DFT results

formula & symmetry & case & theory & result & expt. \\
\hline
AlIn2N2P & I-4m2 & - & LDA & DOS near E$_F$ (about ±0.2 eV) 0.083 states/eV per atom & - \\
IrO2 & P42/mnm & at 1.5 GPa & GGA-PBE & DOS near E$_F$ (about ±0.2 eV) 0.511 states/eV per atom & - \\
AlB2-type magnesium diboride & P6/mmm & -0.5% [11$\bar{2}$0] uniaxial strain & r²SCAN & DOS near E$_F$ (about ±0.2 eV) 0.217 states/eV per atom; average electron speed at the Fermi level 8.785 10⁵ m/s; orientationally averaged unscreened plasma frequency 7.120 eV; direction-averaged resistivity scaling figure of merit (ρ$_{0λ}$) 9.223 10⁻¹⁶ Ω m²; elastic strain energy 0.291 meV/atom; σ (uniaxial, tension positive) -2.162 GPa & unstrained MgB2 (P6/mmm): plasma energy = 6.3 eV (in the basal plane, 295 K, ellipsometry and reflectivity) \\
B1 lanthanum monoselenide & - & - & GGA-PBE & DOS near E$_F$ (about ±0.2 eV) 0.531 states/eV per atom; average electron speed at the Fermi level 8.125 10⁵ m/s & - \\
fluorite-type platinum dialuminide & Fm$\bar{3}$m & at a pressure of 1.5 GPa & GGA-PBEsol & DOS near E$_F$ (about ±0.2 eV) 0.389 states/eV per atom; average electron speed at the Fermi level 9.953 10⁵ m/s; orientationally averaged unscreened plasma frequency 8.010 eV; direction-averaged resistivity scaling figure of merit (ρ$_{0λ}$) 8.159 10⁻¹⁶ Ω m² & - \\
KCuP & P63/mmc & - & PBEsol+D3 & DOS near E$_F$ (about ±0.2 eV) 0.630 states/eV per atom & - \\
Sb1 Ti3 & P6$_3$/mmc & - & r²SCAN+SOC & DOS near E$_F$ (about ±0.2 eV) 1.321 states/eV per atom & - \\
hcp tin & - & - & GGA-PBEsol & DOS near E$_F$ (about ±0.2 eV) 0.514 states/eV per atom; orientationally averaged unscreened plasma frequency 10.34 eV; in-plane Drude plasma frequency 10.26 eV; c-axis Drude plasma frequency 10.48 eV; direction-averaged resistivity scaling figure of merit (ρ$_{0λ}$) 6.800 10⁻¹⁶ Ω m²; product of resistivity and electron mean free path in the ab plane 6.911 10⁻¹⁶ Ω m² & - \\
LiAg2Al & Fm-3m & - & r²SCAN & DOS near E$_F$ (about ±0.2 eV) 0.259 states/eV per atom; average electron speed at the Fermi level 12.74 10⁵ m/s & - \\
Si1 Ti1 Zr1 & R3m & - & LDA (VWN) & DOS near E$_F$ (about ±0.2 eV) 0.495 states/eV per atom; average electron speed at the Fermi level 2.349 10⁵ m/s & - \\
Cu1 Ni1 Sn1 & P3m1 & - & RPBE & DOS near E$_F$ (about ±0.2 eV) 0.555 states/eV per atom; average electron speed at the Fermi level 5.744 10⁵ m/s & - \\
IrCuAl2 & P4/mmm & on the lattice of NiCuAl2 & GGA-PBE & DOS near E$_F$ (about ±0.2 eV) 0.251 states/eV per atom; average electron speed at the Fermi level 7.516 10⁵ m/s & - \\
ThCr2Si2-type BaRu2As2 & I4/mmm & - & SCAN & DOS near E$_F$ (about ±0.2 eV) 0.332 states/eV per atom & - \\
Al1 Cu2 Ti1 & Fm$\bar{3}$m & at a pressure of 4 GPa & r²SCAN & DOS near E$_F$ (about ±0.2 eV) 0.396 states/eV per atom; average electron speed at the Fermi level 5.296 10⁵ m/s & - \\
Heusler LiNi$_2$Sn & - & in the MgNi$_2$Sn lattice & GGA-PBEsol & DOS near E$_F$ (about ±0.2 eV) 0.684 states/eV per atom; average electron speed at the Fermi level 4.870 10⁵ m/s; max. atomic spin moment m$_s$ 0.000 μB & - \\
Heusler ScPd2In & Fm-3m & - & GGA-PBEsol & DOS near E$_F$ (about ±0.2 eV) 0.496 states/eV per atom; average electron speed at the Fermi level 6.432 10⁵ m/s; G$_H$ 42.41 GPa; aggregate Young's modulus Y (VRH) 115.3 GPa; elastic tensor component C$_{11}$ 163.5 GPa; elastic tensor component C$_{12}$ 123.3 GPa & - \\